Q: What does r2SCAN meta-GGA give for Co1 H2 Mg1 in P4/mmm, no. 123?
A: The ΔEf is -0.1 eV/atom.

Task: estimate the r2SCAN+rVV10 result for Cu1 Te1 in Cmcm, no. 63.
Answer: ΔEf -0.1 eV/atom
When Cu1 Te1 (Pmmn) is measured, the formation enthalpy is -6 kcal/mol (298 K).

Task: estimate the r2SCAN+rVV10, from the Fermi surface result for C2 Th1 in C2, no. 5.
Answer: mean plasma frequency 4.70 eV

Q: What does r2SCAN meta-GGA give for Br2 O6 V2 Zr1 in P-3m1, no. 164?
A: The static εr is 15.

Task: estimate the DFT (PBEsol) result for Nb1 P1 S1 in Immm, no. 71.
Answer: αK_T (PBEsol, 300 K) 3.21 MPa/K

Task: estimate the an independent-particle absorption spectrum (r2SCAN, shifted to HSE06's gap) result for F2 Sn1 in P4/nmm, no. 129.
Answer: birefringence (λ = 589 nm) 0.099, optical constant n at 589 nm 1.81 and computed absorption onset offset E_onset − Eg 0.85 eV

Q: What does r2SCAN meta-GGA give for Ca2 N1 in R-3m, no. 166?
A: The electrical resistivity due to phonon scattering at 300 K along the least resistive direction is 6.68 uOhm cm, the maximum-to-minimum directional resistivity ratio is 21.39, the ρph(77 K) from Ziman's formula with r2SCAN is 0.88 uOhm cm, the phonon-limited temperature coefficient of resistivity α (r2SCAN, 300 K) is 0.41 % per K, the electron transport lifetime τtr at 300 K (Drude model, r2SCAN) is 62.8 fs and the ħω_p (r²SCAN) is 2.82 eV.
Experimentally, it has a plasma energy of 2.78 eV (Drude-Lorentz fit to reflectivity).

Task: estimate the r2SCAN+rVV10 result for beta-Si3N4.
Answer: crystallographic density Dx 3.21 g/cm^3, energy relative to competing phases -519 meV/atom and cohesive energy 6.15 eV/atom
In experiments on Si3N4 (P63/m), the density is 3.1 g/cm³ (β, ceramic, hot-pressed). In experiments on Si3N4 (α, P31c), the cohesive energy is 3993.2 kJ/mol, or 5.9124 eV per atom.

Task: estimate the HSE06 hybrid DFT result for Cd6 O8 Pd1 in Fm-3m, no. 225.
Answer: ΔEf -0.9 eV/atom

Task: estimate the HSE06 hybrid DFT result for Br3 Ge1 Li1 in R3c, no. 161.
Answer: computed direct band gap 3.58 eV

Task: estimate the r2SCAN+rVV10 result for Cs1 Sc1 Te2 in P63/mmc, no. 194.
Answer: crystallographic density Dx 5.09 g/cm^3, energy relative to competing phases -36 meV/atom and cohesive energy 3.99 eV/atom

Q: What does r2SCAN meta-GGA give for Cd1 Pt1 Si1 in Pnma, no. 62?
A: The ΔEf is -0.4 eV/atom.

Q: What does r2SCAN+rVV10 give for D019 YAl3 in P63/mmc?
A: The magnetic moment is 0.0 μB/atom.

Task: estimate the r2SCAN+rVV10 result for Bi1 La1 O2 Y1 in C2/m, no. 12.
Answer: ΔEf -3.0 eV/atom

Task: estimate the r2SCAN meta-GGA result for HfPdGe in P-62m.
Answer: magnetic moment 0.0 μB/atom

Q: What does r2SCAN meta-GGA give for Ba1 Sn4 Te5 in I4/m, no. 87?
A: The crystallographic density Dx is 5.93 g/cm^3, the energy relative to competing phases is 50 meV/atom and the cohesive energy is 3.23 eV/atom.

Q: What does r2SCAN meta-GGA give for C1 Mo2 Si1 Th1 in Cmcm, no. 63?
A: The mean atomic volume is 17 Å³ per atom.

Q: What does r2SCAN meta-GGA give for rhombohedral CsGeCl3 in R3m, no. 160?
A: The hydrostatic piezoelectric coefficient dh is 23.0 pC/N, the lowest principal piezoelectric d coefficient (E ∥ polar axis) is 4.2 pC/N, the highest piezoelectric charge constant in shear is 13.6 pC/N and the highest piezoelectric coupling k² for thickness-shear vibration is 2.5 %.

Task: estimate the vdW-DF3-opt2 result for wurtzite CdS.
Answer: mean atomic volume 25 Å³ per atom
When it is measured, the volume is 25.12 Å³/atom (diffraction).

Q: What does r2SCAN meta-GGA give for Mo1 Na1 Nb1 O6 in P1, no. 1?
A: The magnetic moment is 0.0 μB/atom.

Q: What does PBEsol, at 300 K with vibrations give for ordered Sr0.5Ca0.5Tl8 in P4/mmm, no. 123?
A: The PBEsol volume at 300 K including vibrational effects is 29.17 Å³ per atom.

Q: What does HSE06 hybrid DFT give for F6 Hf1 Rb2 in P-3m1, no. 164?
A: The computed direct band gap is 9.66 eV.

Q: What does r2SCAN meta-GGA give for Al2 Au2 Li1 in P-3m1, no. 164?
A: The ΔEf is -0.6 eV/atom.

Q: What does r2SCAN meta-GGA give for Hg1 Mo1 O4 in C2/c, no. 15?
A: The ε∞ is 5.13.